Computed values

Mg6IrTl2 (P-62m), (0001) surface; r2SCAN; surface energy σ: 0.8 J m-2
ZnBe₃Se₄ (I-42m, #121); HSE06; calculated electronic band gap: 3.5 eV
Fe13Ir3 (Pm-3m); r2SCAN; shear modulus: 88 GPa; E: 233 GPa
La₃Ga₅GeO₁₄ (P3, #143); r2SCAN; net spin moment: 0.0 Bohr magnetons per atom
CaNb₂O₆ (P2₁/c, #14); r2SCAN; atomic volume: 12 Å^3/atom; vs experimental value: CaNb2O6 (Pbcn): volume = 12.41 Å³/atom (diffraction)
La3N2Se (P-3m1); r2SCAN; compression modulus: 105 GPa
Ca₂CdAs₂ (Cmc2₁, #36); HSE06; calculated electronic band gap: 1.6 eV; vs experimental value: band gap = 1.0 eV (UV/vis absorption)
LaMg₄O(BO₃)₃ (Cm, #8); r2SCAN; ΔEf: -2.9 eV/atom
MnCoP (Pnma, #62); phonons alone in PBEsol, with the spins held in order, at 300 K; phonon-limited electron mean free path at 300 K: 6.43 nm; intrinsic (phonon-limited) resistivity ρ at 300 K: 56.16 uOhm cm
WTeSe (P-3m1, #164), temperature: 300, mass of: Se, mass: 32.1; Boltzmann equation in r2SCAN+D4, with Se's mass set to 32.1; average lattice thermal conductivity at 300 K (BTE, r2SCAN) with the atomic mass of one element changed: 28.22 W/(m·K); lattice thermal conductivity along the most conductive direction at 300 K (BTE, r2SCAN, atomic mass of one element changed): 41.39 W/(m·K); lattice thermal conductivity along the least conductive direction at 300 K (BTE, r2SCAN, one element's atomic mass modified): 1.89 W/(m·K); ratio of maximum to minimum directional lattice thermal conductivity at 300 K from the Boltzmann transport equation with r2SCAN and an altered atomic mass for one element: 21.92; κ_lat (avg., isotopically pure, 300 K, r2SCAN-BTE, mass of one element modified): 30.75 W/(m·K); average phonon linewidth-to-frequency ratio at 300 K from the r2SCAN Boltzmann transport equation with the mass of one element modified: 0.20 %
Cu₂CdSnTe₂Se₂ (Fmm2, #42); HSE06; calculated Eg^dir: 0.49 eV
MgGa₂SnN₄ (I-42m, #121); r2SCAN+rVV10; atomic volume: 12 Å^3/atom
La₃Fe (Pnma, #62); r2SCAN; compression modulus: 28 GPa
LaMoO₄ (P2₁/c, #14); r2SCAN; shear modulus: 23 GPa; E: 61 GPa
(312) V₂B surface (I4/mcm, #140); r2SCAN; surface energy σ: 3.5 J m-2
MnAuSn (F-43m, #216); r2SCAN; shear modulus: 29 GPa; E: 78 GPa
BaZn₂Si₂O₇ (Cmcm, #63); r2SCAN; κ_lat along the a axis at 300 K from the phonon Boltzmann equation in r2SCAN: 3.37 W/(m·K); b-axis κl at T = 300 K obtained by solving the BTE with the r²SCAN functional: 1.98 W/(m·K); κL along c at 300 K (r2SCAN-BTE): 2.93 W/(m·K); phonon MFP at 50% of cumulative κL at 300 K from the Boltzmann transport equation with r2SCAN: 25.6 nm; isotopically pure average lattice thermal conductivity at 300 K (r2SCAN, BTE): 2.78 W/(m·K); four-phonon contribution to the total scattering rate of heat-carrying phonons at 300 K (BTE, r2SCAN): 11.0 %
In₆S₇ (P2₁/m, #11), wavelength: 2000; HSE06 with independent particles, at 2000 nm; index of refraction at λ = 2000 nm (HSE06, if hν is below the direct bandgap): 2.876; 2000 nm birefringence with the HSE06 hybrid functional (if the photon energy is less than the direct gap): 0.087
BaNb₄O₁₀ (P1, #1); Boltzmann equation in r2SCAN; relative coherence contribution to the lattice thermal conductivity at 300 K (r2SCAN): 10.57 %; mean phonon Γ/ω (r2SCAN, 300 K): 2.0 %
BaMnP₂O₇ (P2₁/c, #14); r2SCAN+U; atomic volume: 14 Å^3/atom
NaAl5Ti2O12 (Pbam); r2SCAN; κ_lat along the a axis at 300 K from the phonon Boltzmann equation in r2SCAN: 4.59 W/(m·K); b-axis κl at T = 300 K obtained by solving the BTE with the r²SCAN functional: 4.13 W/(m·K); κL along c at 300 K (r2SCAN-BTE): 17.05 W/(m·K); phonon MFP at 50% of cumulative κL at 300 K from the Boltzmann transport equation with r2SCAN: 11.0 nm; isotopically pure average lattice thermal conductivity at 300 K (r2SCAN, BTE): 8.66 W/(m·K); four-phonon contribution to the total scattering rate of heat-carrying phonons at 300 K (BTE, r2SCAN): 7.9 %
Al₂SnO₅ (P-1, #2); r2SCAN; compression modulus: 153 GPa
Ti₃O₃N₂ (Cmcm, #63); HSE06+D3; calculated Eg^dir: 2.91 eV; theoretical density: 4.13 g/cc; formation energy ΔEcp relative to the most competing phases: 56 meV per atom
Si₂S (Cmcm, #63); optB86b-vdW; theoretical density: 2.29 g/cc; formation energy ΔEcp relative to the most competing phases: 90 meV per atom; DOS(EF): 0.01 per eV per atom